Simulation summary

InSe in I4/mcm, in the InTe lattice
functional: DFT (PBE)
remark: without LO-TO splitting
highest optical phonon frequency at Γ: 205 cm⁻¹
expt.: unstrained InSe (gamma (layered), R3m): highest zone-centre phonon = 227 cm⁻¹ (Raman)

BaTe$_{3}$Zr in P6$_{3}$/mmc
functional: DFT (PBE)
remark: without LO-TO splitting
highest optical phonon frequency at Γ: 227 cm⁻¹

ordered PtPdGe$_{0.5}$Si$_{1.5}$ in Pm
functional: PET-OMAD-S (machine-learned potential)
remark: without LO-TO splitting
highest optical phonon frequency at Γ: 382 cm⁻¹

Br$_{4}$InRb in P2$_{1}$/c
functional: DFT (PBEsol)
remark: without LO-TO splitting
highest optical phonon frequency at Γ: 221 cm⁻¹

monoclinic ClKO$_{3}$, applied [100]–[010] shear of +1.5%
functional: DFT (PBEsol)
remark: without LO-TO splitting
highest optical phonon frequency at Γ: 936 cm⁻¹
expt.: unstrained ClKO3 (P21/m): highest zone-centre phonon = 982 cm⁻¹ (Raman)

In$_{2}$NP in P3m1
functional: PET-OMat-S (machine-learned potential)
remark: without LO-TO splitting
highest optical phonon frequency at Γ: 458 cm⁻¹

KPb2Br5 in I4/mcm
functional: DFT (PBEsol)
remark: without LO-TO splitting
highest optical phonon frequency at Γ: 141 cm⁻¹

FeNNa in P6$_{3}$mc, -0.5% (10$\bar{1}$0) biaxial strain
functional: DFT (PBE)
remark: without LO-TO splitting
highest optical phonon frequency at Γ: 673 cm⁻¹

HfN$_{8}$Si$_{5}$ in I$\bar{4}$
functional: PET-MAD-S 1.6 (machine-learned potential)
remark: without LO-TO splitting
highest optical phonon frequency at Γ: 985 cm⁻¹

L10 FePt, +1.6% (001) biaxial strain
functional: MEAM (force field)
remark: without LO-TO splitting
highest optical phonon frequency at Γ: 232 cm⁻¹

BaSrZr2O6 in Pmm2
functional: SevenNet-l3i5 (machine-learned potential)
remark: without LO-TO splitting
highest optical phonon frequency at Γ: 720 cm⁻¹

Al$_{4}$N$_{3}$P in P$\bar{4}$3m
functional: DFT (PBEsol)
remark: without LO-TO splitting
highest optical phonon frequency at Γ: 580 cm⁻¹

O$_{4}$ScTa in Cmmm
functional: MACE-MPA-0 (machine-learned potential)
remark: without LO-TO splitting
highest optical phonon frequency at Γ: 774 cm⁻¹

ordered In$_{0.5}$Al$_{0.5}$N in P3m1, (0001) biaxial strain, ε$_{∥}$ = +1.6%, ε$_{⊥}$ = 0
functional: CHGNet 0.3.0+D3(BJ) (machine-learned potential)
remark: without LO-TO splitting
highest optical phonon frequency at Γ: 661 cm⁻¹

BaCl2 in Pnma, -3.6% biaxial strain in the (001) plane, other dimensions held
functional: DFT (PBEsol)
remark: without LO-TO splitting
highest optical phonon frequency at Γ: 224 cm⁻¹

P$_{2}$Pt in C2/c, in the NiP$_{2}$ lattice
functional: DFT (PBE)
remark: without LO-TO splitting
highest optical phonon frequency at Γ: 574 cm⁻¹